## IrNi5Cu2Al8 in Cmmm
DFT (r2SCAN) results
atomic volume: 12.3 Å³ per atom

## SrPbTi₂O₆ (strontium lead titanium oxide) in P4/mmm
DFT-PBE results
atomic volume: 12.3 Å³ per atom

## CsRbSn₂Br₆ (cesium rubidium tin bromide) in P4/mmm, +3% biaxial strain in the (100) plane
PET-OMat-S+D3(BJ) (machine-learned potential) results
atomic volume: 41.3 Å³ per atom

## Sb1 Te1 in P6₃/mmc
DFT (LDA) results
atomic volume: 37.1 Å³ per atom

## cubic SbRb₃
BLYP results
atomic volume: 47.8 Å³ per atom

## O2 Si1 in Fd3̄m, -2% biaxial strain in the (110) plane
BKS (force field) results
atomic volume: 16.6 Å³ per atom
measured: unstrained O2 Si1 (Fd-3m): volume = 15.04 Å³/atom (diffraction)

## intermetallic Cu₂NiSn in Pm, +1% uniaxial strain along [100]
MACE-MPA-0 (machine-learned potential) results
atomic volume: 13.9 Å³ per atom
measured: unstrained Cu2NiSn (Fm-3m): volume = 13.26 Å³/atom (diffraction)

## BiAlO3 in I4/mcm, at 16 GPa
MACE-MPA-0+D3(BJ) (machine-learned potential) results
atomic volume: 10.2 Å³ per atom

## ordered PbS₀.₈₇₅Se₀.₁₂₅ in Fmm2
rev-vdW-DF2 results
atomic volume: 26.3 Å³ per atom

## Cu2GaInO4 in P-3m1
AM05 results
atomic volume: 12.5 Å³ per atom

## Si2GeO6 in C222
PBE+D3 results
atomic volume: 14.8 Å³ per atom

## As2 Bi1 O10 Sb1 in P1̄, +1% biaxial strain in the (100) plane
DFT-PBE results
atomic volume: 15.1 Å³ per atom

## Hg2 S2 Se1 Te1 Zn2 in Pm, -1% biaxial strain in the (001) plane
Stillinger-Weber (force field) results
atomic volume: 25.1 Å³ per atom

## C1 N3 Ti4 in Pm3̄m, at 10 GPa
GFN1-xTB (tight binding) results
atomic volume: 9.0 Å³ per atom

## rodolicoite (FePO₄)
DFT-PBE results
remark: not the ground state
atomic volume: 15.0 Å³ per atom
measured: volume = 13.94 Å³/atom (diffraction)

## ordered Sn₀.₂Si₀.₈C in P3m1, at 1.5 GPa
GFN1-xTB (tight binding) results
atomic volume: 11.6 Å³ per atom